Crystal	Symmetry	Theory	Result	experiment
NiSO4·H2O	C2/c	r²SCANh	C33 101 GPa; C44 36.6 GPa; C66 27.3 GPa	-
Mn2BaSb2	I4/mmm, tetragonal	vdW-DF3-opt2	spin moment of manganese 3.58 μB	ordered moment = 3.83 μB (tetragonal ThCr2Si2-type, single crystal, for Mn, 6 K, single-crystal neutron diffraction)